Calculated properties

Q: What does GFN1-xTB (tight binding) give for 4H-carborundum (under 2.5 GPa)?
A: The atomic volume is 11.2 Å³ per atom.
When SiC (R3m) at ambient pressure is measured, the volume is 10.34 Å³/atom (diffraction).

Q: What does vdW-DF-C09 give for spinel trisilicon tetranitride?
A: The atomic volume is 8.5 Å³ per atom.
In experiments on Si3N4 (P63/m), the volume is 10.39 Å³/atom (150 K, diffraction).

Q: What does PET-MAD-S 1.6 (machine-learned potential) give for SiSn (space group No. 186)?
A: The atomic volume is 27.4 Å³ per atom.

Q: What does PBE+D3(BJ) give for NbW$_{3}$S$_{8}$ (space group No. 25) (uniaxially strained by -2.4% along [001])?
A: The atomic volume is 17.3 Å³ per atom.

Task: estimate the PBE result for In8SeSTe6 (space group #35) (+1% uniaxial strain parallel to [001]).
Answer: atomic volume 32.8 Å³ per atom

Q: What does RPBE give for SiGe (space group No. 8)?
A: The atomic volume is 22.9 Å³ per atom.

Task: estimate the r2SCAN result for Na$_{4}$CuPdF$_{8}$ (space group No. 2) ((100)-plane biaxial strain: +0.8%).
Answer: atomic volume 12.6 Å³ per atom

Q: What does r2SCAN give for pyrite-type PtSb2 (space group Pa-3) (+1% biaxial strain in the (001) plane)?
A: The atomic volume is 23.3 Å³ per atom.
Experiment gives unstrained PtSb2 (Pa-3) a volume of 22.28 Å³/atom (diffraction).

Task: estimate the PET-MAD-S 1.6 (machine-learned potential) result for Mg$_{2}$Zn$_{3}$S$_{4}$Se (space group No. 160) ((0001)-plane biaxial strain: +1.5%).
Answer: atomic volume 21.9 Å³ per atom

Task: estimate the PET-OMAD-S+D3(BJ) (machine-learned potential) result for rutile HfO2 (space group P42/mnm).
Answer: atomic volume 12.2 Å³ per atom
In experiments on HfO2 (P21/c), the volume is 11.53 Å³/atom (diffraction).

Task: estimate the GFN1-xTB (tight binding) result for In3Ga5N8 (space group Pm).
Answer: atomic volume 14.4 Å³ per atom

Task: estimate the PET-OMAD-S (machine-learned potential) result for elemental tin (Sn) (space group No. 221).
Answer: atomic volume 27.8 Å³ per atom
In experiments on Sn (I41/amd), the volume is 27.06 Å³/atom (298 K, diffraction).

Q: What does LDA give for MnFe$_{3}$Ge$_{8}$ (space group No. 21) (uniaxially strained by +2% along [010])?
A: The atomic volume is 13.6 Å³ per atom.

Q: What does PET-OMat-S (machine-learned potential) give for Co$_{6}$PtNi (space group No. 187) (uniaxially strained by +1% along [11$\bar{2}$0])?
A: The atomic volume is 11.6 Å³ per atom.

Task: estimate the PBE+U result for Fe2V3NiO8 (space group Cm).
Answer: atomic volume 11.2 Å³ per atom

Q: What does PET-MAD-S 1.6 (machine-learned potential) give for Rb$_{2}$Cs$_{2}$Se$_{3}$S$_{3}$ (space group No. 8)?
A: The atomic volume is 34.5 Å³ per atom.

Task: estimate the rigid-ion Morse (force field) result for FeAlO$_{3}$ (space group No. 155) (under 4 GPa).
Answer: atomic volume 8.7 Å³ per atom
When FeAlO3 (Pna21) at ambient pressure is measured, the volume is 9.85 Å³/atom (298 K, diffraction).

Q: What does vdW-DF2 give for LaYRh6Sn4 (space group P6/mmm)?
A: The atomic volume is 22.3 Å³ per atom.

Q: What does rev-vdW-DF2 give for W$_{3}$TaSi$_{5}$ (space group No. 8)?
A: The atomic volume is 14.6 Å³ per atom.

Task: estimate the RPBE result for HfTi$_{3}$O$_{8}$ (space group No. 21).
Answer: atomic volume 12.6 Å³ per atom

Task: estimate the PBEsol result for tantalum monocarbide (TaC) (space group No. 166).
Answer: atomic volume 13.4 Å³ per atom
Experimentally, TaC (Fm-3m) has a volume of 11.04 Å³/atom (diffraction).

Q: What does PBE+U give for Gd$_{3}$CoAu (space group No. 12)?
A: The atomic volume is 25.2 Å³ per atom.

Q: What does PBE give for SnCO4 (space group I-4)?
A: The atomic volume is 13.1 Å³ per atom.

Q: What does PBEsol give for CaPb$_{3}$S$_{2}$Se$_{2}$ (space group No. 166)?
A: The atomic volume is 26.3 Å³ per atom.

Q: What does PET-OMat-S+D3(BJ) (machine-learned potential) give for In2GaSb3 (space group P3m1)?
A: The atomic volume is 33.0 Å³ per atom.

Q: What does rVV10 give for Mn$_{2}$SbPSe$_{6}$ (space group No. 146)?
A: The atomic volume is 24.3 Å³ per atom.

Task: estimate the PBE result for Al4B3P7 (space group Cm) (+1% biaxial strain in the (001) plane).
Answer: atomic volume 16.8 Å³ per atom

Q: What does WC give for KBiO$_{2}$ (space group No. 166)?
A: The atomic volume is 17.4 Å³ per atom.
As measured, KBiO2 (C2/c) has a volume of 18.92 Å³/atom (diffraction).

Q: What does PET-OMat-S (machine-learned potential) give for cobalt monosilicide (CoSi) (space group No. 62)?
A: The atomic volume is 11.7 Å³ per atom.

Q: What does GFN1-xTB (tight binding) give for InGa$_{5}$P$_{3}$As$_{3}$ (space group No. 6) (uniaxially strained by +1% along [001])?
A: The atomic volume is 23.5 Å³ per atom.

Task: estimate the GFN1-xTB (tight binding) result for GeSi$_{5}$C$_{6}$ (space group No. 157) ((10$\bar{1}$0)-plane biaxial strain: +1%).
Answer: atomic volume 11.6 Å³ per atom

Task: estimate the PBE result for Sb$_{4}$SeS$_{5}$ (space group No. 11).
Answer: atomic volume 26.9 Å³ per atom